Computed values

PET-OMat-S (machine-learned potential) predicts that PtCuAl4 [Cmmm] has a formation energy from the elements of -0.34 eV/atom.
r2SCAN+D3(BJ) predicts that Ga2SeS [R3m] has a computed direct gap Eg,dir of 1.814 eV.
SevenNet-0 (machine-learned potential) predicts that Li4CaCdSn2 [R-3m] (remark: without LO-TO splitting) has a highest phonon wavenumber at q = 0 (without LO–TO splitting) of 313 cm-1.
DFT-r2SCAN predicts that Si7C [P-43m] (-4.5% biaxial strain in the (001) plane, other dimensions held) has an average distance from each atom to its closest neighbor of 2.062 angstrom, a min. C–1NN distance of 1.944 angstrom and a d_max from C to its first coordination shell of 1.944 angstrom.
MACE-MPA-0 (machine-learned potential) predicts that NbPtSi [F-43m] (remark: without LO-TO splitting) has a highest phonon wavenumber at q = 0 (without LO–TO splitting) of 240 cm-1.
PET-MAD-S 1.6 (machine-learned potential) gives SnSi5C6 [Pm] a V/N of 11.2 Å^3/atom.
DFT-PBE predicts that gray antimony (Sb) has a V/N of 31.5 Å^3/atom. In the lab, Sb (R-3m) shows a volume of 30.20 Å³/atom (diffraction).
PET-OMat-S (machine-learned potential) gives HfZrIn6 [I4mm] a lowest zone-center optical phonon frequency (negative if imaginary) of 50.27 cm-1.
MACE-MPA-0 (machine-learned potential) gives WMoO6 [P4mm] a V/N of 14.6 Å^3/atom.
DFT (LDA) predicts that HfTiN2 [P4/mmm] (on the lattice of HfZrN2) has an average distance from each atom to its closest neighbor of 2.248 angstrom and a ⟨d⟩ from the Ti site to its 6 NNs of 2.249 angstrom.
SCAN gives InGaAl2P4 [Cm] a computed bandgap energy of 1.79 eV.
DFT-PBEsol gives BaPbNb2O6 [P4/mmm] (at 10 GPa) a computed bandgap energy of 0.00 eV.
DFT-PBEsol gives Cd4HfSnO8 [P2/m] (+0.5% biaxial strain in the (010) plane) a computed bandgap energy of 0.68 eV.
PET-OMAD-S (machine-learned potential) predicts that InBSb2 [R3m] has a V/N of 25.1 Å^3/atom.
GW (G0W0@LDA) gives InAlPAs [Pmm2] (at 0.5 GPa) a computed bandgap energy of 1.28 eV.
DFT-r2SCAN predicts that BaPd2P2 [P4/mmm] (remark: doubtful) has a DOS near EF (about ±0.2 eV) of 0.238 states/eV per atom.
DFT-PBEsol predicts that Ga4Al4P7Sb [Pm] (on the lattice of Ga4Al4As7Sb) has a computed bandgap energy of 0.27 eV.
DFT-PBEsol predicts that a sheet of GaAlTe2 (-0.8% biaxial strain in its plane) has a total energy per atom referenced to zero strain of 1.216 meV atom⁻¹ and an avg. in-plane σ2D (tension > 0) of -0.622 N/m.
DFT-PBEsol predicts that LaLuAl2O6 [R32] (-1.2% biaxial strain in the (0001) plane) has a computed bandgap energy of 4.95 eV.
DFT-PBEsol predicts that PdFe3 [Cmmm] has a DOS near EF (about ±0.2 eV) of 1.033 states/eV per atom, a mean Fermi velocity ⟨vF⟩ of 2.455 10⁵ m/s, a spin polarization near EF of -67.36 %, a maximum site-projected spin moment of 2.656 μ_B, a Drude plasma energy ħω_p averaged over directions of 5.615 eV and an orientation-averaged ρλ product of 7.894 10⁻¹⁶ Ω m².
r2SCAN+D3(BJ) predicts that NiAs-type MgSe has a computed bandgap energy of 3.17 eV. Measurements on MgSe (zinc blende, F-43m) find a band gap of 4.05 eV (300 K).
PBE+U gives AgFeGeO4 [P6222] a V/N of 16.9 Å^3/atom.
DFT-PBEsol predicts that fluorite-type CoSi2 has a V/N of 12.5 Å^3/atom. In experiments on it, the volume is 12.87 Å³/atom (diffraction).
DFT-r2SCAN predicts that a sheet of Ga6Te3SeS2 has an average distance from each atom to its closest neighbor of 2.450 angstrom, a thickness excluding van der Waals radii of 5.236 angstrom, an a of 3.885 angstrom, a b-axis length of 19.97 angstrom and a ⟨d⟩ from the Ga site to its 4 NNs of 2.506 angstrom.